CaFe<sub>2</sub>BiO<sub>6</sub> (R3, no. 146), spins alternating (0001) planes
functional: GGA-PBEsol
cell volume per atom: 11.1 Å³/atom

fcc nickel
functional: GGA-PBEsol
cell volume per atom: 10.4 Å³/atom
observed: volume = 10.94 Å³/atom (diffraction)

PdNi<sub>2</sub>Ag<sub>2</sub>In (P3m1, no. 156)
functional: GGA-PBEsol
cell volume per atom: 14.7 Å³/atom

hexagonal MnNiSi
functional: SOGGA11
cell volume per atom: 12.3 Å³/atom

PdGeS<sub>2</sub>Se (C2/m, no. 12)
functional: r²SCAN+rVV10
cell volume per atom: 22.4 Å³/atom

Mg<sub>2</sub>Mn<sub>2</sub>S<sub>3</sub>Te (R3m, no. 160)
functional: HSE
cell volume per atom: 25.1 Å³/atom

HfZr6N7 (R-3m), at 12 GPa
functional: PET-OMat-S (machine-learned potential)
cell volume per atom: 11.5 Å³/atom

anatase hafnium oxide (I4<sub>1</sub>/amd, no. 141)
functional: GGA-PBEsol
remark: doubtful
cell volume per atom: 13.8 Å³/atom
observed: HfO2 (P21/c): volume = 11.53 Å³/atom (diffraction)

AuBGeS<sub>4</sub> (I-4, no. 82)
functional: GGA-PBEsol
cell volume per atom: 19.1 Å³/atom

C4H8N2O3 (P21)
functional: r²SCAN+D3(BJ)
cell volume per atom: 7.8 Å³/atom
observed: volume = 8.03 Å³/atom (90 K, diffraction)

C<sub>12</sub>H<sub>16</sub>Cl<sub>4</sub>N<sub>2</sub>O<sub>6</sub>Pt (P-1, no. 2)
functional: DFT-LDA
cell volume per atom: 9.7 Å³/atom
observed: volume = 11.36 Å³/atom (173 K, diffraction)

PbH<sub>3</sub>F (Pnma, no. 62)
functional: rVV10
cell volume per atom: 14.7 Å³/atom

WN (P63mc), +0.8% biaxial strain in the (0001) plane
functional: r²SCAN
cell volume per atom: 10.3 Å³/atom
observed: unstrained WN (P-6m2): volume = 10.23 Å³/atom (diffraction)

Mn2Fe2PtNi3 (C2/m)
functional: r²SCAN
cell volume per atom: 12.4 Å³/atom

RePtS<sub>3</sub>Se (P3m1, no. 156)
functional: r²SCAN+rVV10
cell volume per atom: 19.1 Å³/atom

Pt<sub>4</sub>Au<sub>2</sub>Se<sub>3</sub>S<sub>3</sub> (P3m1, no. 156)
functional: GGA-PBEsol
cell volume per atom: 18.4 Å³/atom

Ca2CoO3 (Immm)
functional: GGA-PBEsol
cell volume per atom: 11.9 Å³/atom
observed: Ca2CoO3 (Cm): volume = 19.71 Å³/atom (diffraction)

AgGaSe<sub>2</sub>O<sub>8</sub> (C2/m, no. 12), +2.4% uniaxial strain along [001]
functional: HSE
cell volume per atom: 14.5 Å³/atom

Y3CoAl3Si2 (P-62m)
functional: HSE
cell volume per atom: 18.7 Å³/atom

TaRhNi<sub>4</sub> (F-43m, no. 216), -1% biaxial strain in the (111) plane
functional: r²SCAN
cell volume per atom: 11.8 Å³/atom

NiGe<sub>4</sub> (P3<sub>1</sub>21, no. 152), +2% biaxial strain in the (0001) plane
functional: SevenNet-0 (machine-learned potential)
cell volume per atom: 17.5 Å³/atom

C<sub>6</sub>H<sub>6</sub>O<sub>4</sub> (P2<sub>1</sub>, no. 4), at 1 GPa
functional: rVV10
cell volume per atom: 8.7 Å³/atom
observed: C6H6O4 (P21) at ambient pressure: volume = 9.73 Å³/atom (173 K, diffraction)

Ba<sub>2</sub>TiSnS<sub>6</sub> (P4mm, no. 99), -1.6% biaxial strain in the (001) plane
functional: GGA-PBEsol
cell volume per atom: 24.7 Å³/atom

NaBiSn2O6 (C2/m)
functional: MACE-MPA-0 (machine-learned potential)
cell volume per atom: 16.9 Å³/atom

CaPb<sub>2</sub>O<sub>5</sub> (C2/c, no. 15)
functional: r²SCAN
cell volume per atom: 15.5 Å³/atom

WSSe (Pm)
functional: r²SCAN+D3(BJ)
cell volume per atom: 19.3 Å³/atom

Cs<sub>2</sub>BaPb<sub>2</sub>Te<sub>4</sub> (C2/m, no. 12)
functional: r²SCAN
cell volume per atom: 45.0 Å³/atom

Si<sub>2</sub>CGe (Pmc2<sub>1</sub>, no. 26), -1.5% biaxial strain in the (100) plane
functional: r²SCAN-L
cell volume per atom: 14.7 Å³/atom

Ba<sub>4</sub>NiAgO<sub>8</sub> (Cmmm, no. 65), +1% uniaxial strain along [100]
functional: PET-OMat-S (machine-learned potential)
cell volume per atom: 16.3 Å³/atom

C<sub>14</sub>H<sub>26</sub>PdO<sub>6</sub> (P-1, no. 2)
functional: r²SCAN+rVV10
cell volume per atom: 8.4 Å³/atom

Pd7Ge (Fm-3m)
functional: GGA-PBEsol
cell volume per atom: 14.5 Å³/atom

Ga<sub>7</sub>AlP<sub>4</sub>As<sub>4</sub> (R3m, no. 160)
functional: r²SCAN
cell volume per atom: 21.5 Å³/atom